Calculated properties

crystal & symmetry & system & expt. & theory & remark & cell volume per atom [A^3/atom] \\
\hline
TiCo$_{4}$Ga$_{3}$ & I4/mmm, no. 139 & at 9 GPa & - & GGA-PBEsol & - & 11.2 \\
CoAgPtNiAl$_{4}$ & Pmmm, no. 47 & - & - & HSE & doubtful: it relaxed to a cell whose proportions differ from the given one's by over 8% & 13.5 \\
KCu$_{4}$S$_{3}$ & P4/mmm, no. 123 & (001)-plane biaxial strain: -1% & - & MACE-MPA-0 (machine-learned potential) & - & 17.7 \\
Ca2LaScCu2Se6 & Pm & - & - & r²SCAN & - & 24.2 \\
ordered Hf$_{2.5}$Zr$_{0.5}$GaO & Amm2, no. 38 & - & - & HISS & - & 16.3 \\
C$_{6}$F$_{8}$O$_{4}$ & P$\bar{1}$, no. 2 & at 6 GPa & - & rVV10 & - & 9.6 \\
AuNi$_{2}$VS$_{4}$ & P$\bar{4}$2m, no. 111 & - & - & GGA-PBEsol & - & 19.3 \\
CrBrI$_{2}$ & Ama2, no. 40 & - & - & rVV10 & not the ground state & 33.0 \\
Cs2 I6 Th1 & Fm-3m & - & - & GGA-PBEsol & - & 46.6 \\
CaInSn & P6$_{3}$/mmc, no. 194 & - & - & SG4 & - & 26.0 \\
Mn$_{2}$CoInN & P4/mmm, no. 123 & - & - & PET-OMat-S (machine-learned potential) & - & 11.7 \\
TiTa$_{2}$Al$_{2}$ & P4/mbm, no. 127 & - & - & r²SCAN & - & 16.8 \\
CaFeSi$_{2}$ & Cmcm, no. 63 & at 2.5 GPa & - & GGA-PBEsol & - & 16.2 \\
YSc$_{4}$InN$_{6}$ & P2/m, no. 10 & - & - & r²SCAN & - & 12.2 \\
ordered Sr$_{0.25}$Ca$_{1.75}$Ni & P1, no. 1 & (100)-plane biaxial strain: +4.5% & - & HSE & - & 32.1 \\
CaMnO$_{3}$ & Pm$\bar{3}$m, no. 221 & - & - & PET-OMat-S (machine-learned potential) & not the ground state & 11.0 \\
Fe6NiIrAl8 & I4/mmm & - & - & GGA-PBEsol & - & 11.8 \\
Mn$_{2}$Fe$_{3}$Ni$_{3}$ & R$\bar{3}$m, no. 166 & - & - & r²SCAN & doubtful & 12.0 \\
Sb$_{2}$O$_{5}$ & Cmmm, no. 65 & - & Sb2O5 (C2/c): volume 11.37 Å³/atom (diffraction) & r²SCAN & - & 13.6 \\
TlUF6 & R-3 & - & - & HISS & - & 19.1 \\
TiAu$_{4}$ & Pnma, no. 62 & (001)-plane biaxial strain: +0.75% & - & MACE-MPA-0 (machine-learned potential) & - & 17.6 \\
ordered Mo$_{0.5}$W$_{0.5}$Co$_{2}$Ni & Cmmm, no. 65 & (010)-plane biaxial strain: -2.4% & - & r²SCAN & - & 11.1 \\
PbTe & P6$_{3}$mc, no. 186 & - & PbTe (Fm-3m): volume 33.60 Å³/atom (diffraction) & r2SCAN+rVV10 & - & 37.1 \\
ScIn$_{2}$SiS$_{2}$ & C2/c, no. 15 & at 2 GPa & - & PET-OMat-S (machine-learned potential) & - & 21.6 \\
rock salt GeC & Fm$\bar{3}$m, no. 225 & - & - & r²SCAN & - & 10.3 \\
C$_{6}$H$_{8}$O$_{2}$ & C2/c, no. 15 & at 4 GPa & C6H8O2 (C2/c) at ambient pressure: volume 9.31 Å³/atom (150 K, diffraction) & r2SCAN+rVV10 & - & 7.3 \\
alpha-UO$_{3}$ & P$\bar{3}$m1, no. 164 & - & UO3 (Pm-3m): volume 18.06 Å³/atom (diffraction) & SevenNet-0 (machine-learned potential) & - & 13.0 \\
ZrNiGe & P4/nmm & at 5 GPa & - & PET-OMAD-S (machine-learned potential) & - & 15.0 \\
LaMnAl$_{6}$ & P4/mmm, no. 123 & - & - & GGA-PBEsol & - & 19.0 \\
TiW$_{2}$Mo$_{4}$Al & R3m, no. 160 & uniaxial strain ε = +1% along [0001] & - & GGA-PBEsol & - & 15.3 \\
Sc2GeO4 & Fd-3m & at 12 GPa & - & BEEF-vdW & - & 12.5 \\
Ta5S8 & C2/m & at 3 GPa & - & r2SCAN+D3(BJ) & - & 17.2 \\